Compound  Space group  System  Method  Calculated band gap [eV]  expt.
rutile HfO2  P42/mnm  +2% biaxial strain in the (001) plane, other dimensions held  r²SCAN  4.39  unstrained HfO2 (phase not stated): band gap 5.8 eV (approximate)
ordered Al0.75Ga0.25N  #115  -  HSE06  4.47  Al0.75Ga0.25N (alloy, wurtzite, P63mc): band gap 5.25 eV (film, 300 K, deep-UV photoluminescence)
cesium strontium fluoride Cs2SrF4  #139  -  PBEsol  5.75  -
Al3BN4  #215  +1% (110) biaxial strain, out-of-plane dimension fixed  HSE06  4.54  -
AlB2N3  #186  at 8 GPa  DD-r2SCANH  5.97  -
AgNi3Al4 intermetallic  #65  -  PBEsol  0.00  -
CoNi4Al5  P4/mmm  -  LDA (VWN)  0.00  -
Ga2AlPAs2  #119  -  HSE06  2.15  -
Mg2Cd2SeS3  #44  -  HSE06  1.50  -
magnesium rhodium nickel carbide MgRh2NiC  #123  -2.4% (110) biaxial strain  HISS  0.00  -
Ca2ZnNi2 intermetallic  #12  -  PBEsol  0.00  -
2H-SnS2  -  under uniaxial strain of -3% in the [1-100] direction  LDA  1.06  unstrained SnS2 (P-3m1): band gap 2.17 eV